Simulation summary

Crystal & Space group & Functional & Result & experiment \\
\hline
FeAgO4 & I-4, #82 & PBEsol+SOC & electronic density of states near the Fermi level (within about 0.2 eV) 0.555 states/eV per atom; largest single-site spin moment (m_max) 0.698 μB; maximum absolute m_orb over all atomic sites 0.014 μB & - \\
TaTe2 & Fmm2, #42 & HSE12 & calculated E_gap 0.00 eV & TaTe2 (C2/m): band gap 0 eV (metallic, no gap) \\